Simulation summary

TiSiO<sub>4</sub> (titanium orthosilicate) (F-43m, #216) by DFT-PBE => Poisson's ratio (Hill) 0.393, longitudinal sound velocity v<sub>l</sub> (polycrystalline) 8.866 km/s, aggregate shear-wave velocity V<sub>S</sub> 3.728 km/s, Θ<sub>D</sub> (elastic) 455.4 K
CuScCl<sub>4</sub> (P2/m, #10), using the CuInCl<sub>4</sub> cell parameters by DFT (r2SCAN) => theoretical energy band gap 0.73 eV
Ca<sub>3</sub>ZrCAs<sub>2</sub> (P-6m2, #187) by DFT-PBEsol => density of states within about 0.2 eV of the Fermi energy 0.432 states/eV per atom
WSi<sub>3</sub>O<sub>8</sub> (C2, #5), uniaxial strain ε = -2% along [001] by DFT-PBEsol => lattice parameter along the a axis 7.915 Å, lattice parameter b 6.244 Å, c-axis length 7.823 Å, D<sub>calc</sub> 3.404 g/cc, ⟨d<sub>NN</sub>⟩ 1.644 Å, d<sub>min</sub>(W–first shell) 1.864 Å
In<sub>2</sub>AlNAs<sub>2</sub> (P3m1, #156) by PET-MAD-S 1.6 (machine-learned potential) (remark: without LO-TO splitting) => top zone-centre optical mode 691 cm-1
V<sub>2</sub>O<sub>2</sub>Se (I4/mmm, #139) by MACE-MPA-0 (machine-learned potential) => bulk modulus B<sub>0</sub> 146 GPa
ordered Mg<sub>0.5</sub>Zn<sub>0.5</sub>O (Pmc2<sub>1</sub>, #26), uniaxial strain ε = -1.6% along [100] by rigid-ion Morse (force field) (remark: without LO-TO splitting) => top zone-centre optical mode 646 cm-1
rock-salt barium selenide (Fm-3m, #225), at 0.5 GPa by DFT (r2SCAN) (remark: without LO-TO splitting) => top zone-centre optical mode 111 cm-1; vs measured: BaSe (Fm-3m) at ambient pressure: highest zone-centre phonon 100 cm⁻¹ (infrared reflection TO mode)
Pb<sub>2</sub>MgSSe<sub>2</sub> (Immm, #71), +2% equibiaxial strain in (010) by DFT-PBEsol => strain energy 8.957 meV atom⁻¹, average in-plane stress (tensile positive) 2.752 GPa
Hf2V2N3 (R3m) by TPSS => density of states within about 0.2 eV of the Fermi energy 0.399 states/eV per atom
NaAgH<sub>2</sub>O<sub>2</sub> (Pm, #6) by MACE-MPA-0 (machine-learned potential) => average volume per atom 11.9 A^3/atom
TiNbV2N4 (P3m1), -4.5% biaxial strain in the (0001) plane, other dimensions held by DFT-PBE => density of states within about 0.2 eV of the Fermi energy 0.465 states/eV per atom, strain energy 96.65 meV atom⁻¹, average in-plane stress (tensile positive) -34.99 GPa
K2Ag2SeTe (P4mm), +0.8% uniaxial strain along [001] by HSE06@PBE => theoretical energy band gap 1.41 eV
PdNi3GeSi3 (Pm), at 16 GPa by r²SCAN+rVV10 => density of states within about 0.2 eV of the Fermi energy 0.265 states/eV per atom
TiBiO<sub>3</sub> (Pm-3m, #221) by DFT (r2SCAN) (remark: without LO-TO splitting) => top zone-centre optical mode 527 cm-1
Cd<sub>2</sub>PI, two-dimensional (2D) nanosheet, using the Cd<sub>2</sub>AsI cell parameters by DFT-PBE => ⟨d<sub>NN</sub>⟩ 2.664 Å, thickness t measured between outermost atomic centres 4.117 Å, mean distance between the phosphorus site and the 4 closest atoms 2.595 Å
LiGa (Fd-3m) by PET-OMAD-S (machine-learned potential) (remark: without LO-TO splitting) => top zone-centre optical mode 355 cm-1
W<sub>3</sub>Co<sub>3</sub>Ge<sub>2</sub>Si (P-62m, #189), using the Ti<sub>3</sub>Co<sub>3</sub>Ge<sub>2</sub>Si cell parameters by DFT-PBEsol => ⟨d<sub>NN</sub>⟩ 2.397 Å, mean distance between the tungsten site and the 15 closest atoms 2.834 Å
V<sub>2</sub>WRe (Fm-3m, #225) by DFT-PBEsol => theoretical energy band gap 0.00 eV
LiNaO (P4/nmm, #129) by MACE-MPA-0+D3(BJ) (machine-learned potential) => average volume per atom 9.8 A^3/atom
RbYOSe (Pmm2, #25) by DFT-PBEsol (remark: doubtful) => directionally averaged hole effective mass (harmonic mean) 0.560 m_e
Mn3AlC (Pm-3m) by DFT (LDA) => density of states within about 0.2 eV of the Fermi energy 0.805 states/eV per atom, spin polarization near the Fermi level -18.02 %, maximum atom-resolved spin moment 0.996 Bohr magnetons; vs measured: ordered moment 1.25 μB (perovskite type, for Mn)
ordered Mg<sub>0.5</sub>Zn<sub>0.5</sub>Te (R3m, #160) by SevenNet-l3i5 (machine-learned potential) (remark: without LO-TO splitting) => top zone-centre optical mode 242 cm-1
CuZrTeO<sub>6</sub> (P4<sub>2</sub>nm, #102) by PBE+U => net spin moment 0.11 μB/atom
PtS (P42/mmc), +0.75% biaxial strain in the (001) plane by DFT (r2SCAN) (remark: without LO-TO splitting) => top zone-centre optical mode 472 cm-1
ZnSiN<sub>2</sub> (zinc silicon nitride) (R3m, #160) by DFT (LDA) => average volume per atom 10.2 A^3/atom
NbSe<sub>2</sub> (niobium diselenide), two-dimensional (2D) nanosheet, biaxial in-plane strain ε = +2.4% by GFN1-xTB (tight binding) (remark: without LO-TO splitting) => top zone-centre optical mode 242 cm-1
WSSe, two-dimensional (2D) nanosheet by GFN1-xTB (tight binding) => mean 2D Young's modulus 110.5 N/m
LiNa<sub>2</sub>CuS<sub>2</sub> (P-6m2, #187) by DFT (LDA) (remark: doubtful: it includes the strain energy of another functional's geometry) => ΔE<sub>f</sub> -1.03 eV/atom
ordered AgAl<sub>0.5</sub>Ga<sub>0.5</sub>S<sub>2</sub> (I-4, #82) by DFT (r2SCAN) => theoretical lowest direct bandgap 2.027 eV
RuNbO<sub>4</sub> (Cmmm, #65) by SevenNet-0 (machine-learned potential) => bulk modulus B<sub>0</sub> 219 GPa
ordered Sn<sub>0.1</sub>Si<sub>0.9</sub> (I-4, #82) by DFT (r2SCAN) => lowest optical-branch frequency at the BZ center (negative for an imaginary mode) 131.3 cm-1